Simulation summary

crystal	symmetry	case	observed	functional	remark	highest-frequency Γ mode without LO–TO splitting [cm⁻¹]
Hf2PdCu3	No. 99	-	-	PET-OMAD-S (machine-learned potential)	without LO-TO splitting	192
KGaSe2	No. 15	-	-	DFT (r2SCAN)	without LO-TO splitting	285
tetragonal potassium azide	-	-	highest zone-centre phonon = 2002 cm⁻¹ (infrared)	SG4	without LO-TO splitting	2180
Sc6SiGeC2	No. 225	-	-	DFT-LDA	without LO-TO splitting	592
Rb4ClBr3	Pm-3m	+1.2% uniaxial strain along [110]	-	PBEsol+D3(BJ)	without LO-TO splitting	114
GeTe2 (germanium ditelluride)	No. 43	+3% (001) biaxial strain	-	PET-OMat-S+D3(BJ) (machine-learned potential)	without LO-TO splitting	245
MgZn2S2Te	Imm2	-	-	DFT (PBEsol)	without LO-TO splitting	342
SrBi2O4	No. 166	-	-	rVV10	without LO-TO splitting	637
Sr2SnPbSi	No. 6	in the Sr2SnSiGe lattice	-	DFT (PBEsol)	without LO-TO splitting	329
Rb2NaInBr4	No. 10	-	-	DFT (PBEsol)	without LO-TO splitting	125
SiPtO4	No. 109	-	-	SevenNet-l3i5 (machine-learned potential)	without LO-TO splitting	821
Ca3ZnO4	Cmmm	-2.4% uniaxial strain along [001], other dimensions held	-	DFT (r2SCAN)	without LO-TO splitting	545
Sc6RuP2	P-62m	-	-	DFT (PBEsol)	without LO-TO splitting	298
Rb2TeCl2Br4	I4/m	-	-	PET-OMat-S (machine-learned potential)	without LO-TO splitting	243
SrCO3	Imm2	-	SrCO3 (Pnma): highest zone-centre phonon = 1546 cm⁻¹ (298 K, Raman spectroscopy)	DFT (PBEsol)	without LO-TO splitting	1444
RbK3Na2P2	P3m1	on the lattice of RbK3Na2As2	-	hybrid DFT (HSE06)	without LO-TO splitting	173